HSE06@PBE predicts that PbNb2O6 (space group R3) (+1% biaxial strain in the (0001) plane, other dimensions held) has a theoretical band gap of 4.50 eV. HSE06 hybrid DFT gives ordered Cd0.5Hg0.5S (space group P3m1) (P3m1 order with 33% unlike pairs) a theoretical band gap of 1.17 eV. WC gives LiFeMnO4 (space group Imma) a theoretical band gap of 0.00 eV. HSE06@PBE gives Cs2Al2SO3 (space group R-3m) (-0.75% biaxial strain in the (0001) plane) a theoretical band gap of 4.81 eV. HSE06@PBE predicts that ordered Sn0.5Si0.5O2 (space group Cmmm) (+0.5% uniaxial strain along [001]) has a theoretical band gap of 3.64 eV. revTPSS predicts that Ba2FeNbO6 (space group P4/mmm) (P4/mmm order with 67% unlike pairs) has a theoretical band gap of 0.00 eV. HSE06 hybrid DFT gives Ti2CO2 (space group I-4m2) (at 9 GPa) a theoretical band gap of 1.57 eV. HSE06@PBE gives MoSeTe (space group Pm) (+1.5% uniaxial strain along [001]) a theoretical band gap of 1.22 eV. DFT (PBE) gives TiNbSi2 (space group Immm) (+0.5% biaxial strain in the (001) plane) a theoretical band gap of 0.00 eV. DFT-LDA predicts that PbSn4Se5 (space group I4/mmm) (-0.8% biaxial strain in the (001) plane) has a theoretical band gap of 0.00 eV. HSE06 hybrid DFT gives InBNP (space group P3m1) a theoretical band gap of 0.62 eV. DFT (PBE) gives α-MoB2 (space group P6/mmm) (-3% biaxial strain in the (0001) plane, other dimensions held) a theoretical band gap of 0.00 eV. In the lab, unstrained MoB2 (hexagonal, P6/mmm) shows a band gap of 0 eV (metallic, no gap). DFT (PBE) gives Re3B (space group Cmcm) (-0.8% uniaxial strain along [100]) a theoretical band gap of 0.00 eV. Experimentally, unstrained Re3B (Cmcm) has a band gap of 0 eV (a metal, no gap). HSE03 predicts that Cs2PdI6 (space group I4/mmm) has a theoretical band gap of 1.11 eV. DFT (PBEsol) gives FeMoPSb (space group P3m1) a theoretical band gap of 0.00 eV. DFT (PBEsol) gives Sc2GaAlS6 (space group R3) (-2% uniaxial strain along [0001]) a theoretical band gap of 1.34 eV. DFT (PBE) predicts that Cd3AlGaSnO8 (space group Cm) (-2% biaxial strain in the (010) plane) has a theoretical band gap of 0.75 eV. DFT (PBE) predicts that phenacite-type Ge3N4 (+2.4% biaxial strain in the (0001) plane, other dimensions held) has a theoretical band gap of 1.10 eV. r2SCAN meta-GGA gives ordered Ge1.5Si1.5N4 (space group Pm) (+1% uniaxial strain along [001], other dimensions held) a theoretical band gap of 3.63 eV. DFT (PBEsol) predicts that hexagonal MoP (+2% biaxial strain in the (0001) plane) has a theoretical band gap of 0.00 eV. Experiment gives unstrained MoP (P-6m2) a band gap of 0 eV (a metal, no gap). HSE03 predicts that rock-salt PbSe (space group Fm-3m) has a theoretical band gap of 0.59 eV. When PbSe (Fm-3m) is measured, the band gap is 0.28 eV (cubic, 298 K). WC gives Pb2Bi2O5 (space group P2_1/c) a theoretical band gap of 2.16 eV. HSE03 gives a 2D sheet of Ge2PBr (-1% biaxial strain in its plane) a theoretical band gap of 1.40 eV. LDA (VWN) gives SnWS4 (space group P2/m) (on the lattice of SnWSe4) a theoretical band gap of 0.00 eV.